Compound, Space group, System, Theory, Remark, Result, experiment
Mg2GaPN4, Pmn21, -, r²SCAN, -, conduction-band effective mass 0.32 m0, -
Zr2MoRh, Fm-3m, -, PET-OMAD-S (machine-learned potential), -, "speed of sound (longitudinal, polycrystalline) 5.022 km s⁻¹; S-wave velocity of the polycrystalline material 2.460 km s⁻¹; θD from the mean sound velocity 317.4 K", -
GaBP2, P-4m2, uniaxial strain ∥ [001]: -0.5%, GGA-PBEsol, -, lowest Γ-point phonon frequency excluding acoustic modes (imaginary reported as negative) 161.4 cm-1; mean phonon thermal conductivity κph at a temperature of 300 K 79.98 W/m-K; κph(300 K) perpendicular to the c axis 88.38 W/m-K; phonon thermal conductivity along the c-axis at 300 K 63.17 W/m-K; directionally averaged lattice thermal conductivity at 300 K without isotope scattering 87.50 W/m-K, -
monoclinic Cu2SiS3, -, (001)-plane biaxial strain: -1.5%, GGA-PBEsol, -, average volume per atom 16.7 Å3/atom, -
GaAlS2Se, Cm, (100)-plane biaxial strain: +0.5%, r²SCAN, -, static dielectric constant 8.4, -
PbSnTe2, R3m, uniaxial strain ∥ [1-100]: -1.2%, r2SCAN+rVV10, -, average volume per atom 34.0 Å3/atom, -
Sc2ZrGaC, P4/mmm, -, SCAN+rVV10, -, average volume per atom 17.8 Å3/atom, -
La6N4TeS, C2/m, -, r2SCAN-L, doubtful: it includes the strain energy of another functional's geometry, formation energy -1.67 eV/atom, -
CsKRb2Br4F4, Amm2, -, GGA-PBEsol, -, bulk modulus 21 GPa, -
Li2B2STe2Se, C2, -, GGA-PBEsol, -, "harmonic mean of the directional hole effective masses 0.333 m0; Hill-averaged shear modulus GH 27.08 GPa; E_VRH 68.83 GPa; Poisson's ratio νH in the Hill approximation 0.271; speed of sound (longitudinal, polycrystalline) 4.424 km s⁻¹", -
GaAl2PAs2, I-4m2, -, r²SCAN, -, average volume per atom 22.0 Å3/atom, -
TaMoInC, P-6m2, -, r²SCAN, -, bulk resistivity at room temperature 39.2 μΩ cm, -
HfTiSe2Te2, Pm, -, r2SCAN+D3(BJ), -, average volume per atom 26.3 Å3/atom, -
BiSbIn2O6, Pmn21, -, GGA-PBEsol, -, S-wave velocity of the polycrystalline material 2.594 km s⁻¹; θD from the mean sound velocity 363.3 K, -
TiPtSi, Pnma, -, vdW-DF-cx, doubtful: it includes the strain energy of another functional's geometry, formation energy -1.04 eV/atom, -
As2Se3, C2/m, -, HSE06+D3(BJ), -, theoretical band-gap energy 0.96 eV, "As2Se3 (P21/c): band gap = 1.99 eV (an indirect gap, at 10 K, by electroabsorption, on a single crystal)"
SrCaPdGa, Amm2, -, LDA, -, electronic density of states near the Fermi level (within about 0.2 eV) 0.632 states/eV per atom; average vF 4.234 10⁵ m/s, -
La2Sc3P4As, Imm2, +1.6% biaxial strain in the (010) plane, r²SCAN, -, lowest Γ-point phonon frequency excluding acoustic modes (imaginary reported as negative) 65.67 cm-1, -
ZrGe2S5Te, Cm, -, r2SCAN+rVV10, -, formation energy -0.69 eV/atom, -
Ca2C3, Pnnm, -, vdW-DF3-opt1, -, formation energy -0.22 eV/atom, -
ScZnAu4, Cmmm, -, GGA-PBEsol, -, bulk modulus 139 GPa, -
cubic BP, -, uniaxial strain ∥ [110]: -1%, r²SCAN, -, theoretical band-gap energy 1.32 eV, unstrained BP (F-43m): band gap = 2.1 eV
ZrV2N3, P4/mmm, -, r2SCAN+rVV10, -, average volume per atom 10.3 Å3/atom, -
In4HgSeTe2, P2/m, at a pressure of 1 GPa, HSEsol, -, average volume per atom 26.5 Å3/atom, -